Compound	Space group	System	Functional	Result	observed
ZrAg2In	F-43m	-	PET-OMAD-S (machine-learned potential)	bulk modulus 102 GPa	-
SrAg2GaZn	Imm2	-	r2SCAN+D3(BJ)	density of states within about 0.2 eV of the Fermi level 0.417 states/eV per atom	-
TiNiGe	Pnma	-1.5% biaxial strain in the (001) plane	PET-OMat-S+D3(BJ) (machine-learned potential)	lowest optical phonon at the zone centre (negative if imaginary) 101.6 cm⁻¹	-
rock-salt scandium monosulphide	Fm-3m	+2.4% uniaxial strain along [110]	PET-OMat-S (machine-learned potential)	volume 17.9 Å³/atom	unstrained ScS (Fm-3m): volume = 17.23 Å³/atom (diffraction)